DFT results

Crystal, Space group, Case, Method, Remark, Theoretical Eg^dir [eV], experiment
BaH2, Pnma, -, BEEF-vdW, -, 3.71, -
rock-salt CaSe, Fm-3m, geometry optimized at the r²SCAN+rVV10 level, LC-ωPBE, -, 8.94, smallest direct gap = 4.9 eV
cubic HgF2, -, -, DFT-HSE06, -, 2.89, -
tetragonal InAgS2, -, -, vdW-DF2, -, 0.10, "band gap = 1.9 eV (chalcopyrite, 298 K, low-temperature form)"
tetragonal CoF2, P4_2/mnm, -, r2SCAN0, -, 6.51, -
Na2In2GeSe6, Cc, on the r2SCAN+rVV10 structure, r2SCANh, -, 2.41, "band gap = 2.47 eV (powder, UV-vis-NIR diffuse reflectance)"
pyrite-type ZnS2, -, single point on the r2SCAN geometry, G0W0@HSE06, -, 3.38, -
NdGaO3, Pnma, -, vdW-DF-cx, 4f levels left out, 3.90, smallest direct gap = 6.29 eV (generalized ellipsometry)
hexagonal Na2O2, P-62m, -, r2SCAN0, -, 5.67, -
B1 SrSe, -, geometry optimized at the r²SCAN+rVV10 level, LC-ωPBE, -, 8.55, "smallest direct gap = 4.47 eV (NaCl type, single crystal, 2 K, direct gap at X point)"
B1 KBr, -, geometry optimized at the r²SCAN+rVV10 level, G0W0@r2SCAN, -, 7.56, band gap = 7.5 eV
cubic Cu3N, -, single point on the r2SCAN geometry, r2SCAN0, -, 2.43, "Cu3N (Pm-3m): smallest direct gap = 1.79 eV (direct Tauc gap, N-rich film sputtered in pure N2 at 3.5 Pa, surface oxidised, transmission)"